Simulation summary

6R-TaS2, Nb atom occupying a Ta lattice site (site 2 of 2), 25% Nb; r²SCAN-L; density of states N(E) averaged over approximately EF ± 0.4 eV: 0.542 states/eV per atom
cubic YPo (Fm-3m, no. 225), neutral vacant Y site, 32-atom cell; vdW-DF2; density of states N(E) averaged over approximately EF ± 0.4 eV: 0.674 states/eV per atom
cubic Ba3Pt4Sn4 (I-43m, no. 217); hybrid DFT (HSE06); density of states N(E) averaged over approximately EF ± 0.4 eV: 0.525 states/eV per atom; G_VRH: 10.45 GPa; Young's modulus (Voigt–Reuss–Hill average): 29.94 GPa; elastic stiffness constant C11: 115.2 GPa; elastic stiffness constant C12: 52.36 GPa; elastic stiffness constant C44: 3.90 GPa
Ba4Pd3 (I-43d), Li substituting for Pd, 1 in 12; DFT (r2SCAN); density of states N(E) averaged over approximately EF ± 0.4 eV: 0.571 states/eV per atom
tetragonal Ti2Ag (I4/mmm, no. 139); rev-vdW-DF2; density of states N(E) averaged over approximately EF ± 0.4 eV: 0.860 states/eV per atom
hexagonal Co2Ni2InSb (P-6m2, no. 187), neutral vacant In site, 36-atom cell; TM (remark: not the ground state); density of states N(E) averaged over approximately EF ± 0.4 eV: 0.854 states/eV per atom; near-EF spin polarization: -41.57 %; maximum local spin moment: 1.371 Bohr magnetons
AlB2-type ZrB2, Na atom occupying a Zr lattice site, 12.5% Na; SOGGA; density of states N(E) averaged over approximately EF ± 0.4 eV: 0.152 states/eV per atom
cubic TiFe4Zn (F-43m, no. 216); v2-sregTM (remark: doubtful); density of states N(E) averaged over approximately EF ± 0.4 eV: 0.778 states/eV per atom; near-EF spin polarization: -20.03 %; maximum local spin moment: 1.864 Bohr magnetons
hexagonal FePt3 (P63/mmc, no. 194); WC; density of states N(E) averaged over approximately EF ± 0.4 eV: 1.009 states/eV per atom; maximum local spin moment: 3.222 Bohr magnetons [expt.: FePt3 (Pm-3m): ordered moment = 3.3 μB (for Fe, neutron diffraction)]
monoclinic Ti3RhCo5Ir3 (P2/m, no. 10); DFT (PBEsol) (remark: doubtful: two programs disagree under PBEsol); density of states N(E) averaged over approximately EF ± 0.4 eV: 1.099 states/eV per atom
orthorhombic NbWIr3Co3 (Amm2, no. 38), Rh atom occupying an Ir lattice site (site 1 of 2), 1 in 12; DFT (r2SCAN); density of states N(E) averaged over approximately EF ± 0.4 eV: 0.542 states/eV per atom; near-EF spin polarization: -22.52 %; total spin magnetic moment of the cell: 11.4 Bohr magnetons; maximum local spin moment: 1.371 Bohr magnetons
HfWCr4 (F-43m), Mn substituting for Cr, 1 in 16; rMS-RPBEl; density of states N(E) averaged over approximately EF ± 0.4 eV: 1.060 states/eV per atom
TiMo2Si6 (C222); DFT-LDA; density of states N(E) averaged over approximately EF ± 0.4 eV: 0.359 states/eV per atom
Sr2Pt4Zn3Al (P-4m2); mBEEF; density of states N(E) averaged over approximately EF ± 0.4 eV: 0.333 states/eV per atom
AlB2-type NbB2 (P6/mmm, no. 191); PBEsol+SOC; density of states N(E) averaged over approximately EF ± 0.4 eV: 0.345 states/eV per atom
hexagonal SrZnSi (P63/mmc, no. 194), neutral C interstitial, 24-atom cell; AM05 (remark: doubtful: the average over energy may be far from the value at the Fermi level itself, and can even change the other way); density of states N(E) averaged over approximately EF ± 0.4 eV: 0.292 states/eV per atom